First-principles data

La2AsBi (C2/m) by DFT-PBEsol → length of lattice vector a 6.344 angstrom, lattice parameter b 6.338 angstrom, c 6.352 angstrom, ρ_calc 7.304 g cm⁻³, ⟨d_NN⟩ 3.169 angstrom, average distance from Bi to its 6 nearest neighbors 3.172 angstrom
BaGa2B2O7 (Cmcm) by DFT-r2SCAN → length of lattice vector a 11.71 angstrom, lattice parameter b 8.730 angstrom, c 5.810 angstrom [expt.: a = 11.743, b = 8.708, c = 5.804 Å (diffraction, on the paper's own axes)]